DFT results

1. CaMgSb (space group I4/mmm, #139): PBEsol lowest optical phonon at the zone centre (negative if imaginary) 72.46 cm⁻¹
2. Sr5Ca3Si4 (space group Pm, #6), neutral V_{Sr} (site 1 of 5), cell size N_atoms = 24: PBEsol+SOC (remark: doubtful: the moment doesn't fit the electron count, so bands are partly filled on this k-mesh) net spin moment of the cell 1.596 μB, largest spin moment on one atom 0.119 μB, largest orbital moment on one atom, in size 0.001 μB
3. NaScS2 (space group R-3m, #166): PBEsol formation energy -1.8 eV per atom
4. YPd3S4 (space group Pm-3n, #223): LDA density of states within about 0.4 eV of the Fermi level 0.290 states/eV per atom
5. Ca2MnSbO6 (space group C2/m, #12), neutral Ca_{Sb}, 40-atom supercell, referenced to the pure elements: PBEsol (remark: not the ground state) formation energy -2.5 eV
6. V (vanadium metal) (space group Im-3m, #229), (111) slab, 3.4 Å thick layer: HSE06 calculated band gap 0.0 eV; vs measured: bulk V (Im-3m): band gap = 0 eV (a metal, no gap)
7. CdHg4Zn3S8 (space group P3m1, #156), neutral V_{Hg} (site 3 of 4), cell size N_atoms = 48: TPSSh (remark: doubtful: the moment doesn't fit the electron count, so bands are partly filled on this k-mesh) calculated widest gap near the Fermi level 0.354 eV, calculated gap between filled and empty levels 0.000 eV, net spin moment of the cell 0.984 μB, largest spin moment on one atom 0.175 μB
8. Ta2TiCr3P3 (space group Amm2, #38): r2SCAN bulk modulus 246 GPa
9. Be2H3BO5 (space group P1), neutral O vacancy (site 2 of 5), 33-atom cell: mTASK calculated widest gap near the Fermi level 6.611 eV, calculated gap between filled and empty levels 6.611 eV
10. Nb6Mo5Ru (space group Immm): r2SCAN density of states within about 0.4 eV of the Fermi level 0.579 states/eV per atom
11. TiNbW2N4 (space group Pmm2, #25), neutral V_{W} (site 2 of 2), cell size N_atoms = 32: PBEsol density of states within about 0.4 eV of the Fermi level 0.261 states/eV per atom
12. TaAs2 (tantalum diarsenide) (space group I4/mmm, #139), (110) slab, 9.6 Å thick layer: r2SCAN+SOC (remark: doubtful: it includes the strain energy of another functional's geometry) surface energy 0.6 J/m²
13. AuCu3Sn2Bi2 (space group P3m1, #156): PET-OMat-S (machine-learned potential) volume 22 Å³ per atom
14. Cd2ZnS2Te (space group P3m1): PET-OMAD-S+D3(BJ) (machine-learned potential) (remark: without LO-TO splitting) highest zone-center phonon 313 cm⁻¹
15. A15 Nb3Ir, Bi_{Nb}, 1/24 substitution: HSE06 density of states within about 0.4 eV of the Fermi level 0.500 states/eV per atom
16. Zn2SeTe (space group Pmm2, #25), As_{Te} (site 2 of 2), As doping level: 8.33%: MGGAC calculated widest gap near the Fermi level 1.922 eV, calculated gap between filled and empty levels 0.000 eV; vs measured: undoped ZnSe0.5Te0.5 (alloy, F-43m): band gap = 2.3 eV
17. WC-type NbN (space group P-6m2), Ge substituting for Nb, 1 in 18: r2SCAN density of states within about 0.4 eV of the Fermi level 0.228 states/eV per atom
18. LiScIrSb (space group F-43m), (110) surface, 4.5 Å film: r2SCAN mean distance to the nearest neighbour 2.570 Å, distance between the film's outermost nuclei 5.260 Å, shortest distance between two atoms 2.441 Å
19. LuScFe4C4 (space group F222, #22): r2SCAN volume 11 Å³ per atom
20. SrRh2As2(100) (space group P2_1/c, #14), 8.4 Å thick layer: HSE06 calculated band gap 0.0 eV
21. La4CoTe2(100) (space group I4/mmm, #139), 9.7 Å thick layer: r2SCAN surface energy 0.6 J/m²
22. Ba2In5AlGa2 (space group P-4m2, #115): r2SCAN formation energy -0.5 eV per atom
23. CaMgGa2Al, (100)-oriented film, roughly 11 angstroms thick: PBEsol work function 3.9 eV
24. Ca4ZnAl (space group P4/mmm, #123): MACE-MPA-0 (machine-learned potential) formation energy -0.2 eV per atom
25. Cd2ZnS2Se (space group Cm), neutral Cd vacancy (site 3 of 4), 24-atom cell: r2SCAN mean outward shift of the defect site's first shell of neighbours -0.205 Å, largest shift of a host atom 0.248 Å
26. GeS (germanium(II) sulfide) (space group P3m1, #156), free-standing 2D crystal, 1 monolayer: LDA (VWN) calculated smallest direct gap 2.578 eV; vs measured: bulk GeS (Pnma): smallest direct gap = 1.6 eV (single crystal, room-temperature absorption)
27. Mg4SeTe3(11-20) (space group R3m, #160), 8.9 Å thick layer: HSEsol electron affinity 3.2 eV
28. TaNb11 (space group P2/m): r2SCAN lattice constant a 4.666 Å, lattice constant b 6.611 Å, lattice constant c 7.383 Å, density 9.240 g/cm³, mean distance to the nearest neighbour 2.852 Å, mean distance from Ta to its 8 nearest neighbours 2.867 Å
29. Hf2N2Se(11-20) (space group P6_3/mmc, #194), 3.6 Å thick layer: MS-PBEl ionization energy 5.6 eV
30. CoAsO4 (space group C2/m, #12): sX-LDA calculated smallest direct gap 5.195 eV
31. CaAg2GaS4 (space group I-42m, #121): LDA density of states within about 0.4 eV of the Fermi level 0.236 states/eV per atom
32. CuSnSbSe3(010) (space group P2_1/m, #11), 6.0 Å thick layer: HSE12s calculated band gap 1.2 eV